Simulation summary

Crystal  Symmetry  Case  Method  Remark  Result  experiment
Ag2Zr  I4/mmm  -  DFT (r2SCAN)  -  volume 18.9 Å³/atom  -
Ti2ScO5 (31-4)  C2/c  -  DFT (r2SCAN)  -  work function 4.16 eV  -
In3Sr7O2  Cmmm  -  DFT (r2SCAN)  the magnetic order is undecided  largest atomic moment 0.10 μB; magnetisation 0.01 T; size of the spin polarisation at Fermi level 12 %  -
CuMn2O4  Imma  -  DFT (r2SCAN)  -  bulk modulus 169 GPa  CuMn2O4 (Fd-3m): bulk modulus 198 GPa
HgSb2O6  P-31m  -  DFT (r2SCAN)  -  electronic permittivity by r2SCAN 4.41  -
Tm2GaTe  Cmcm  -  DFT (r2SCAN)  -  bulk modulus 71 GPa  -
LiAsO3  R3c  neutral O vacancy defect (Vac_O)  DFT (r2SCAN)  -  change of the net moment by a vacancy 0.00 μB  -
Sc3P2  Pnma  -  r2SCAN+rVV10  -  elongation of the equilibrium shape 1.16; flatness of the equilibrium shape 1.02; share of the equilibrium shape on its main form of face 20 %; mean surface energy of the equilibrium shape 1.50 J/m²; formation energy of a 5 nm particle -1.220 eV per atom; sphericity of the equilibrium shape 0.95  -
Ti4GeSi7C  I2_12_12_1  spin polarisation off  DFT (r2SCAN)  -  volume 13.3 Å³/atom  -
ScPt2  I41/amd  -  DFT (r2SCAN)  -  net moment 0.00 μB/atom  -
Mg2Li3SbO6  C2/m  -  hybrid DFT (HSE06)  -  calculated least direct gap 5.86 eV; calculated band gap with spin-orbit coupling 5.75 eV  -
Sn6MnLa17O36  P1  -  HSEsol  the magnetic order is undecided  largest atomic moment 4.04 μB; magnetisation 0.05 T  -
CuAu-I ordered InGaAs2  P-4m2  -  DFT (r2SCAN)  -  energy of formation -0.40 eV/atom  -
Tl7Er  Fm-3m  -  r2SCAN+rVV10  4f levels left out  calculated band gap 0.00 eV  -
Cd2Rb2O3  P2_1/c  -  DFT (r2SCAN)  -  energy of formation -1.26 eV/atom  -
TiNbMo  Fmm2  -  DFT (r2SCAN)  -  volume 16.8 Å³/atom  -
ordered IrAs2.875P0.125 (10-1)  Pm  -  DFT (r2SCAN)  -  surface energy 1.43 J/m2  -
Lu7Y8VO16(O2)8  Cm  (120) surface  DFT (r2SCAN)  -  surface energy 0.99 J/m2  -
NbSeOF7 (001)  Pnma  -  r2SCAN+rVV10  -  surface energy 0.19 J/m2  -
Y3Ga5  Pnma  -  r2SCAN+rVV10  -  bulk modulus 80 GPa  -
diopside (CaMgSi2O6)  C2/c  -  r2SCAN+rVV10  -  shear modulus 76 GPa; Young's modulus 189 GPa  shear modulus 67 GPa (pyroxene, 300 K), Young's modulus 170 GPa (diopside, sintered bioceramic)
Pt3Zr3Sb4  I-43d  Mg substituting for Zr (Mg_Zr)  a hydrogen-like model (on r2SCAN's band mass)  a hydrogen-like estimate  defect's acceptor level, above the valence-band top 0.01 eV; defect's deepest level, from the nearer band edge 0.04 eV  -
beta-tin Ge (100)  -  -  r2SCAN+rVV10  -  work function 4.34 eV  Ge (diamond, Fd-3m): work function 5 eV
AlCuP2S6  R3  -  hybrid DFT (HSE06)  -  calculated band gap 3.20 eV  -
Nb2CBi2  R-3m  -  r2SCAN+D4  -  volume 21.0 Å³/atom  -
MgHg2Te3  Cc  (13-3) surface  r2SCAN+rVV10  -  surface energy 0.33 J/m2  -
Ti4SnSe8  R-3m  -  r2SCAN+rVV10  the magnetic order is undecided  net moment 0.15 μB/atom  -
YLF (YLiF4)  -  -  r2SCAN+rVV10  -  bulk modulus 91 GPa  bulk modulus 81 GPa (Voigt average of ultrasonic elastic constants)
Bi3Sn3La10  P-62m  -  r2SCAN+rVV10  -  calculated band gap 0.00 eV  -
Al2MgS4  R-3m  -  the study of doping limits (r2SCAN+rVV10, against HSE06's band edges)  -  n-type doping limit below the conduction-band bottom 0.67 eV; p-type doping limit above the valence-band top 1.09 eV  -
Ga2Sr3P4 (010)  C2/c  -  DFT (r2SCAN)  -  surface energy 0.59 J/m2  -
Al6Sr2O11  Pnnm  Be interstitial (Be_i)  the study of a defect (r2SCAN, against HSE06's band edges)  -  defect's formation energy in mid-gap, under the growth that favours it -0.69 eV; interstitial's formation energy in mid-gap, from its element -1.11 eV  -